Computed values

crystal & space group & case & observed & functional & result \\
\hline
Nb-Co-Pt compound NbCo$_4$Pt & #216 & V$_{Pt}^{×}$, 24-atom cell & - & r²SCAN & mean radial displacement of the defect's first coordination shell (positive outward) 0.002 angstrom; largest atomic shift in the host crystal 0.037 angstrom \\
manganese palladium telluride MnPdTe$_2$ & #160 & 2D sheet, 2 layers & - & r2SCAN+rVV10 & net magnetic moment μ 1.0 μ_B/atom \\
Nb-Ir compound NbIr$_2$ & #141 & - & - & PBEsol & E$_f$ -0.6 eV/atom \\
BaSr2LaRuZnO8 & Amm2 & - & - & PBEsol & E$_f$ -2.4 eV/atom \\
palladium selenide Pd$_3$Se$_4$ & #141 & - & - & r²SCAN & a-axis length 7.445 angstrom; c 10.59 angstrom \\
TaMoO4 & Cmmm & (100) surface, 10.4 Å film & - & r²SCAN & average distance from each atom to its closest neighbor 1.962 angstrom; geometric slab thickness excluding atomic radii 9.659 angstrom; minimum atomic pair distance r$_{min}$ 1.885 angstrom \\
zinc gallium selenide ZnGa$_2$Se$_4$ & #111 & Cd$_{Zn}$, 25% Cd & undoped ZnGa2Se4 (defective stannite, I-42m): band gap = 2.32 eV (single crystal, 298 K, optical absorption) & SCAN+rVV10 & calculated widest DOS gap near the Fermi level E$_F$ 1.454 eV; calculated highest occupied to lowest unoccupied eigenvalue gap 1.454 eV \\
Rh-Ni-In-Sn compound RhNi$_5$In$_3$Sn$_3$ & #25 & Sb$_{Sn}$ (next to 3 In, 4 Ni and 2 Rh), 1 in 6 & - & r2SCAN+rVV10 & substitution energy E$_{sub}$ 0.2 eV \\
ordered Mg$_{0.2}$Cd$_{0.4}$Zn$_{0.4}$Se (11$\bar{2}$0) & #160 & 6.2 Å film & - & PBEsol & electron affinity 3.9 eV \\
elpasolite-type K2LiFeF6 & Fm-3m & neutral F interstitial, 30-atom cell & - & r2SCAN+rVV10 & total spin magnetic moment of the cell 14 Bohr magnetons; maximum atom-resolved spin moment 4.130 Bohr magnetons \\
Fe-Pd compound Fe$_2$Pd$_7$ & #69 & (010) facet, 11.3 Å film & - & optPBE-vdW & net magnetic moment μ 1.0 μ_B/atom \\
Zr-Pd-Bi compound ZrPd$_6$Bi & #123 & Sb$_{Bi}$, 1 in 4 & - & r²SCAN & substitution energy E$_{sub}$ -0.6 eV \\
silver cadmium aluminum selenide AgCd$_2$AlSe$_4$ & #121 & (100) facet, 6.0 Å film & - & PET-MAD-S 1.6 (machine-learned potential) & surface energy γ 0.6 J/m^2 \\
SnGe2Se2Te & Cmc21 & (110) surface, 11.4 Å film & - & HSEsol & calculated bandgap 1.2 eV \\
ordered Mg$_{0.4}$Cd$_{0.6}$S & #166 & - & - & r2SCAN+D4 & average volume per atom 19 A^3/atom \\
LaPd5Al2 & I4/mmm & neutral Al vacancy, 32-atom cell & - & HSE06 & mean density of states in a window of roughly ±0.4 eV centred on E$_F$ 0.262 states/eV per atom \\